Calculated properties

1. double perovskite Ba$_{2}$ScSbO$_{6}$: HSE calculated band gap 5.46 eV [measured: band gap 4.2 eV (powder, diffuse reflectance)]
2. Sr-Eu-Mg-Ag compound Sr$_{5}$EuMg$_{2}$Ag$_{4}$ in I4/mmm: rMS-RPBEl (remark: doubtful: it includes the strain energy of another functional's geometry) E$_{form}$ -0.13 eV per atom